DFT results

* h-scandium(III) nitride in P63/mmc, no. 194, -1% [0001] uniaxial strain: PBEsol theoretical electronic band gap 0.31 eV; vs lab value: unstrained ScN (Fm-3m): band gap 0.9 eV
* Ti3HfCN3 in R3m, no. 160: PET-OMAD-S (machine-learned potential) lowest q = 0 optical phonon frequency ν_opt (minus sign if imaginary) 120.4 cm-1
* pyrophanite (manganese metatitanate) in R-3, no. 148, biaxially strained by -3% in the (0001) plane: PET-OMat-S (machine-learned potential) E_strain 22.66 meV atom⁻¹, average in-plane stress (tensile positive) -10.97 GPa
* SnGeO4, two-dimensional crystal, uniaxially strained by +1.6% along a shortest lattice vector: PBE+D3(BJ) E_strain 2.496 meV atom⁻¹, σ2D (uniaxial, tensile positive) 1.780 N/m
* Eu3Tl4Si6 in P-3m1, no. 164: PBE+U E_form 0.01 eV atom⁻¹
* lead zirconate titanate 50/50 in Pmm2, no. 25, biaxially strained by -0.5% in the (001) plane: MACE-MPA-0 (machine-learned potential) (remark: doubtful: it relaxed to a cell whose proportions differ from the given one's by over 8%) E_strain 0.137 meV atom⁻¹, average in-plane stress (tensile positive) -0.296 GPa
* NaLiTa2O6 in R32: PBE V/N 11.6 A^3/atom
* ZrO2 in P42/nmc: AM05 V/N 11.2 A^3/atom; vs lab value: volume 11.16 Å³/atom (diffraction)
* LuIn2Bi2As in P-6m2, no. 187: PBE+D3(BJ) density 6.886 g/cm³, average nearest-neighbor distance ⟨dNN⟩ 2.776 Å, lattice constant a 4.750 Å, lattice parameter c 11.08 Å, average Lu-site bond length (3 nearest neighbors) 2.742 Å
* InTe in P63/mmc: PET-OMat-S+D3(BJ) (machine-learned potential) Voigt–Reuss–Hill shear modulus 12.74 GPa, VRH-averaged elastic modulus E 32.59 GPa, elastic stiffness c11 48.83 GPa, elastic stiffness c12 18.46 GPa, elastic stiffness c13 12.07 GPa, elastic stiffness c33 40.59 GPa
* zinc-blende magnesium monoxide: PBE0@PBE theoretical electronic band gap 6.12 eV; vs lab value: MgO (rocksalt, Fm-3m): band gap 7.5 eV (approximate value)
* NiCu2 in I4/mmm, no. 139: PBE lattice constant a 2.538 Å, lattice parameter c 10.75 Å, density 8.907 g/cm³, average nearest-neighbor distance ⟨dNN⟩ 2.518 Å, shortest Ni–neighbor distance in the first coordination shell 2.518 Å, longest Ni–neighbour distance in the first coordination sphere 2.538 Å
* alpha-gallia: PBEsol Voigt–Reuss–Hill shear modulus 95.84 GPa, VRH-averaged elastic modulus E 251.0 GPa, energy relative to the C2/m phase 7.13 meV atom⁻¹; vs lab value: Ga2O3 (R-3c): Young's modulus 283.4 GPa (film, (0001) face, nanoindentation); Ga2O3 (β, C2/m): shear modulus 88 GPa (single crystal)
* Li3BiS3 in R3c, no. 161, at 20 GPa: PBEsol theoretical smallest valence-to-conduction band gap at the same k-point 2.116 eV
* WMoS4, two-dimensional crystal, both in-plane lattice constants changed by -1.5%: HSE06@PBE theoretical electronic band gap 2.39 eV
* NaAgO in F-43m, no. 216, biaxially strained by +1% in the (001) plane: PBEsol theoretical electronic band gap 0.00 eV